First-principles data

DFT (r2SCAN) predicts that 2H-BaMnO3 in P63/mmc has a largest atomic spin magnetic moment of 2.810 μ_B. Measurements on it find an ordered moment of 1.31 μB (for Mn, 1.7 K, neutron powder diffraction).
DFT (PBE) predicts that Ga<sub>2</sub>CS in R3m (uniaxial strain ε = +2% along [0001]) has a calculated bandgap of 0.85 eV.
DFT (r2SCAN) gives TaVO<sub>4</sub> in Pmn2<sub>1</sub> (using the TaNbO<sub>4</sub> cell parameters) a density of states within about 0.4 eV of the Fermi energy of 0.295 states/eV per atom, a spin polarization near E<sub>F</sub> of 76.19 % and a largest atomic spin magnetic moment of 1.460 μ_B.
DFT (PBEsol) predicts that SrTi<sub>2</sub>SnO<sub>6</sub> in Fm-3m has a ρ of 5.576 g/cc, a ⟨d<sub>NN</sub>⟩ of 2.111 angstrom, a lattice parameter along the a axis of 7.798 angstrom and an average nearest-neighbor distance at the 12-coordinate Sr site of 2.757 angstrom.
DFT (PBE) predicts that RuNiCu in Fmm2 has a volume per atom of 12.6 Å³/atom.
rev-vdW-DF2 predicts that tetragonal tin monoxide has a heat of formation of -1.45 eV/atom. In experiments on SnO (P4/nmm), the formation enthalpy is -285.8 kJ/mol (298 K).
rSCAN gives trigonal tellurium in P3<sub>1</sub>21 (remark: doubtful: it relaxed to a cell whose proportions differ from the given one's by over 8%; without LO-TO splitting) a highest-frequency Γ mode without LO–TO splitting of 142 1/cm. In experiments on it, the highest zone-centre phonon is 141 cm⁻¹ (Raman at room temperature).
DFT (PBE) predicts that CsLuMn2O6 in P-6m2 (at 6 GPa) has a lattice parameter along the a axis of 5.456 angstrom, a cell parameter along the c axis of 4.775 angstrom, a ρ of 6.931 g/cc, a ⟨d<sub>NN</sub>⟩ of 2.066 angstrom, a minimum first-shell coordination distance d<sub>min</sub> of O of 1.893 angstrom and a d<sub>max</sub> from O to its first coordination shell of 1.913 angstrom.
DFT (r2SCAN) predicts that MnPb<sub>3</sub>Se<sub>2</sub>Te<sub>2</sub> in Pm (remark: not the ground state) has an average nearest-neighbor distance at the 6-coordinate Mn site of 3.131 angstrom.
DFT-LDA predicts that HfZrCrN<sub>3</sub> in Imm2 (remark: doubtful) has a density of states within about 0.2 eV of the Fermi energy of 0.425 states/eV per atom.
DFT (PBEsol) predicts that NaCoZr2F11 in C2/m (-1% uniaxial strain along [010]) has a largest atomic spin magnetic moment of 2.565 μ_B and a uniaxial tensile stress (negative in compression) of -1.351 GPa.
DFT (r2SCAN) predicts that W<sub>3</sub>Ge<sub>2</sub>Si<sub>4</sub> in Fmm2 (+1.6% (010) biaxial strain) has an energy relative to the unstrained structure of 11.69 meV per atom and an average in-plane stress (σ<sub>xx</sub> + σ<sub>yy</sub>)/2 (tensile > 0) of 8.145 GPa.
hybrid DFT (HSE06) gives Hf<sub>3</sub>Bi in P6<sub>3</sub>/mmc a calculated bandgap of 0.00 eV.
r2SCAN+rVV10 predicts that GeSn3O8 in Immm has an orientationally averaged effective hole mass (harmonic average) of 1.389 m_0.
HSE06@PBE predicts that Cs<sub>2</sub>ZrBr<sub>3</sub>I<sub>3</sub> in R3m has a calculated lowest direct bandgap of 3.274 eV.
PET-MAD-S 1.6 (machine-learned potential) gives B1 indium nitride (remark: without LO-TO splitting) a highest-frequency Γ mode without LO–TO splitting of 285 1/cm. In experiments on InN (F-43m), the highest zone-centre phonon is 457 cm⁻¹ (film, Raman scattering).
hybrid DFT (HSE06) predicts that Ga7P5As2 in R3m (-1.5% biaxial strain in the (10-10) plane) has a calculated bandgap of 1.88 eV.
DFT (r2SCAN) predicts that BaSrHfTiO<sub>6</sub> in P4/nmm (-1.5% (001) biaxial strain) (remark: doubtful) has an orientationally averaged effective hole mass (harmonic average) of 1.392 m_0.
PBE+U predicts that NaSrCrO<sub>3</sub> in Cmce has a volume per atom of 15.8 Å³/atom.
rVV10 gives NiCu<sub>2</sub>Al in F-43m a lowest zone-center optical phonon frequency (negative if imaginary) of 168.3 1/cm.
PET-OMat-S (machine-learned potential) gives Na3AsSe4 in P-421c (+0.75% biaxial strain in the (001) plane) an energy relative to the unstrained structure of 0.300 meV per atom and an average in-plane stress (σ<sub>xx</sub> + σ<sub>yy</sub>)/2 (tensile > 0) of 0.246 GPa.
SevenNet-l3i5 (machine-learned potential) gives Pb<sub>2</sub>ZrNbO<sub>6</sub> in P4/mmm (at p = 8 GPa) a volume per atom of 13.8 Å³/atom.
PET-OMat-S (machine-learned potential) predicts that SnSi7 in Pm (+1% biaxial strain in the (001) plane, other dimensions held) has an energy relative to the unstrained structure of 2.600 meV per atom and an average in-plane stress (σ<sub>xx</sub> + σ<sub>yy</sub>)/2 (tensile > 0) of 1.856 GPa.
DFT (PBE) gives CdHg<sub>2</sub>Te<sub>3</sub> in C2 a lattice parameter along the a axis of 7.904 angstrom, a cell parameter along the b axis of 4.937 angstrom, a cell parameter along the c axis of 10.55 angstrom, a ρ of 7.253 g/cc, a ⟨d<sub>NN</sub>⟩ of 2.740 angstrom and a β (conventional cell) of 94.73 °.
DFT (PBEsol) gives BaNiF<sub>4</sub> (barium nickel fluoride) in Cmc2<sub>1</sub> (uniaxial strain ε = -0.75% along [100]) a volume per atom of 14.2 Å³/atom. In the lab, unstrained BaNiF4 (Cmc21) shows a volume of 14.59 Å³/atom (296 K, diffraction).
DFT (PBE) gives MnP-type nickel germanide a volume per atom of 13.7 Å³/atom. Experiment gives NiGe (Pnma) a volume of 13.40 Å³/atom (diffraction).
DFT (PBEsol) predicts that InAl<sub>3</sub>P<sub>2</sub>As<sub>2</sub> in Pmm2 (+1.5% (010) biaxial strain) has a conduction-band effective mass of 0.30 m_0.
PBE+SOC predicts that Ni6GeSi in P4/mmm (-3.6% biaxial strain in the (001) plane) (remark: doubtful) has a density of states within about 0.2 eV of the Fermi energy of 0.407 states/eV per atom.
DFT (PBE) gives emplectite (CuBiS<sub>2</sub>) (uniaxial strain ε = -1.5% along [100]) a conduction-band effective mass of 0.46 m_0.
DFT (PBEsol) predicts that SnS<sub>2</sub> (tin disulfide) in Fd-3m (+1% (001) biaxial strain) has an energy relative to the unstrained structure of 0.954 meV per atom and an average in-plane stress (σ<sub>xx</sub> + σ<sub>yy</sub>)/2 (tensile > 0) of 0.630 GPa.
PBE0 predicts that InGaPAs in R3m has a calculated bandgap of 1.31 eV.
DFT (r2SCAN) predicts that ordered Cd<sub>0.6</sub>Zn<sub>0.4</sub>Se in R3m (+0.5% (11-20) biaxial strain) has a calculated bandgap of 1.07 eV. Measurements on Cd0.6Zn0.4Se (alloy, hexagonal wurtzite, P63mc) find a band gap of 2.2 eV (film, 300 K, optical transmission).